DFT results

According to rVV10, AsCNb2 MAX phase has a unit cell dimension a of 3.368 Å and a unit-cell edge length c of 12.067 Å. Measurements on it find a = 3.31, c = 11.9 Å (MAX phase). At the r2SCAN level, LaRh (No. 63) shows a unit cell dimension a of 3.968 Å, a unit cell dimension b of 11.504 Å and a unit-cell edge length c of 4.136 Å. According to r2SCAN, D022 VNi3 (I4/mmm) has a unit cell dimension a of 3.490 Å and a unit-cell edge length c of 7.131 Å. In the lab, it shows a = 3.54, c = 7.22 Å (diffraction). At the r2SCANh level, pyrite-type osmium ditelluride shows a unit cell dimension a of 6.418 Å. Experiment gives it a = 6.425 Å (C2).